compound & space group & system & experiment & method & remark & result \\
\hline
Pb$_3$GeTe$_4$ & R$\bar{3}$m, No. 166 & - & - & rev-vdW-DF2 & - & E$_f$ -0.30 eV per atom \\
Sr$_2$VH$_2$O$_2$ & I4/mmm, No. 139 & - & - & r2SCAN linear response, Monte Carlo & - & antiferromagnetic ordering temperature T_N from linear-response exchange parameters 245 K \\
double perovskite Ca$_2$NiOsO$_6$ & - & - & - & r2SCAN+U & - & volume per atom 11.3 Å³/atom \\
FePdF5 & C2/c & - & - & HSE06 & - & calculated band gap E$_g$ 3.41 eV \\
K$_3$Ca$_2$Y$_3$Se$_8$ & Pm, No. 6 & - & - & r2SCAN+rVV10 & - & ρ 4.08 g/cm3; E$_{hull}$ (compound itself excluded from the hull) 35 meV per atom; cohesion energy 4.71 eV per atom \\
Fe3Ir3Ga2 & I-42d & - & - & r2SCAN & - & maximum local magnetic moment 3.18 μ_B; J$_s$ 1.06 T; abs(P(E$_F$)) 29 %; energy advantage of parallel spin alignment over the best alternative arrangement 183 meV per magnetic atom \\
NbCoB$_2$ & Pnma, No. 62 & - & - & r2SCAN & - & ρ 7.51 g/cm3; cohesion energy 6.49 eV per atom; N(E$_F$) 0.37 per eV per atom \\
FeAs$_2$ & Pnnm, No. 58 & - & - & the RPA on formation and cohesion (on PBEsol's orbitals) & - & RPA cohesive energy 3.53 eV per atom \\
SrEu(SO$_3$)$_2$ & Pm, No. 6 & - & - & r2SCAN & the magnetic order is undecided & maximum local magnetic moment 6.81 μ_B; J$_s$ 0.58 T; energy advantage of parallel spin alignment over the best alternative arrangement 0.0 meV per magnetic atom \\
SrZrN$_2$ & R$\bar{3}$m, No. 166 & - & - & HSEsol & - & E$_f$ -1.52 eV per atom \\
CaRu$_3$Ge$_2$ & P6/mmm, No. 191 & - & - & r2SCAN & - & total magnetic moment per atom 0.00 μB/atom \\
VMoAs$_2$ & P6$_3$/mmc, No. 194 & - & - & r2SCAN & - & K$_0$ 128 GPa \\
NaLi2AlF6 & R3 & - & - & r2SCAN & - & ρ 2.96 g/cm3; E$_{hull}$ (compound itself excluded from the hull) 36 meV per atom; cohesion energy 4.73 eV per atom \\
RbAl$_3$F$_{10}$ & P4/mbm, No. 127 & - & - & PBEsol, harmonic & - & softest optical mode frequency at q = 0 in GGA-PBEsol (negative if unstable) -11 cm-1; ω$_{max}$(Γ) (PBEsol, no NAC) 750 cm-1; lowest phonon frequency at cell-doubling q-points (PBEsol, negative if imaginary) -36 cm-1; PBEsol minimum phonon frequency ω$_{min}$ (negative if imaginary, otherwise set to 0) -36 cm-1; PBEsol highest phonon frequency ω$_{max}$ 786 cm-1 \\
Be$_2$AsI & Pmmn, No. 59 & - & - & HSE06 & - & calculated band gap E$_g$ 1.74 eV \\
CaNbO$_3$ & P$\bar{1}$, No. 2 & - & - & r2SCAN & - & E$_f$ -3.02 eV per atom \\
ScBC$_3$ & Pbam, No. 55 & - & - & PBE & - & volume per atom 8.9 Å³/atom \\
KAsSeS & Cm, No. 8 & temperature: 300, doping: 20 & - & r2SCAN with spin-orbit coupling & - & conductivity effective mass at an electron concentration of 10²⁰ cm⁻³ and 300 K 0.35 m0; maximum n-type power factor at room temperature (τ = 10 fs) 4.3 μW/(cm K²); (S²σ)_max for electron doping along the highest-PF axis (CRTA, τ = 10 fs, T = 300 K) 7.5 μW/(cm K²); inertial (conductivity) effective mass at room temperature with 10²⁰ holes/cm³ 0.55 m0; maximum p-type power factor at room temperature (τ = 10 fs) 5.9 μW/(cm K²); p-type PF_max (best axis, 300 K, τ = 10 fs) 11.1 μW/(cm K²) \\
Y2TcS4 & Cmc21 & - & - & r2SCAN+rVV10 & the magnetic order is undecided & maximum local magnetic moment 0.64 μ_B; J$_s$ 0.00 T; energy advantage of parallel spin alignment over the best alternative arrangement -1 meV per magnetic atom \\
Rb$_4$Hf$_3$O$_8$ & R$\bar{3}$m, No. 166 & - & - & r2SCAN & - & ρ 6.93 g/cm3; E$_{hull}$ (compound itself excluded from the hull) 208 meV per atom; cohesion energy 5.71 eV per atom \\
LiCa$_3$Mg & R3m, No. 160 & - & - & r2SCAN+rVV10 & - & ρ 1.49 g/cm3; cohesion energy 2.03 eV per atom; N(E$_F$) 0.915 per eV per atom \\
Ba$_2$CePaO$_6$ & C2/m, No. 12 & - & - & r2SCAN & - & K$_0$ 115 GPa \\
Li4SnS4 & I-42m & - & - & r2SCAN & - & E$_f$ -1.13 eV per atom \\
Rb$_2$Cu$_2$TiS$_4$ & P4$_2$/mcm, No. 132 & - & volume 22.95 Å³/atom (153 K, diffraction) & PBE & - & volume per atom 23.8 Å³/atom \\
Na$_3$MoF$_6$ & P2$_1$/c, No. 14 & - & - & r2SCAN+U & the magnetic order is undecided & total magnetic moment per atom 0.30 μB/atom \\
LaTaO$_4$ & C2/c, No. 15 & - & - & HSE06 & - & calculated minimum vertical gap between the valence and conduction bands 4.38 eV; ρ 7.60 g/cm3; E$_{hull}$ (compound itself excluded from the hull) 129 meV per atom \\
TbOH & F$\bar{4}$3m, No. 216 & - & - & PBE & - & volume per atom 12.7 Å³/atom \\
K3BSe3 & P21/m & - & - & r2SCAN+rVV10 & - & volume per atom 29.0 Å³/atom \\
CaRuRh$_2$B$_2$ & Cmmm, No. 65 & - & - & r2SCAN & - & maximum local magnetic moment 0.27 μ_B; J$_s$ 0.00 T; abs(P(E$_F$)) 0.0 %; energy advantage of parallel spin alignment over the best alternative arrangement -4 meV per magnetic atom \\
KLi$_6$AsS$_2$ & R$\bar{3}$m, No. 166 & - & - & r2SCAN & - & ρ 2.18 g/cm3; E$_{hull}$ (compound itself excluded from the hull) 50 meV per atom; cohesion energy 3.07 eV per atom \\
NiO(OH) & Cm, No. 8 & - & - & r2SCAN+U & - & calculated minimum vertical gap between the valence and conduction bands 0.64 eV \\
MnTi2O4 & Fd-3m & - & - & PBE & - & J$_s$ 0.49 T; abs(P(E$_F$)) 42 % \\